Within PBEsol, the (010) face of ordered Mg0.2Zn0.8Se0.8Te0.2 (Imm2, #44) (4.1-Å-thick slab) is found to have an E_vac − E_VBM of 5.46 eV. Within PBE0, Sr2MnGe2O7 (P-421m) is found to have a calculated largest gap near E_F of 3.901 eV, a calculated energy gap between occupied and unoccupied states of 3.901 eV and a maximum atom-resolved spin moment of 4.244 Bohr magnetons. When it is measured, the band gap is 3.5 eV (powder, diffuse reflectance) and the ordered moment is 3.99 μB (for Mn, 2.5 K, neutron powder diffraction).